Formula	Space group	lab value	Theory	Result
orthorhombic SrSn	Cmcm	volume = 34.25 Å³/atom (diffraction)	r2SCAN	atomic volume 34.9 Å³ per atom
orthorhombic La3Cu4Ge4	Immm	-	PBEsol	ΔHf -0.65 eV per atom
rhombohedral YInSe2	R-3m	-	mBJ	calculated difference between the lowest direct gap and the fundamental band gap in mBJ 0.78 eV
SrHBr	P4/nmm	-	an estimate of Eu²⁺'s light (r2SCAN+U ΔSCF and a learned potential's force constants, scaled to measurement)	estimated Eu²⁺ 5d–4f emission energy 2.14 eV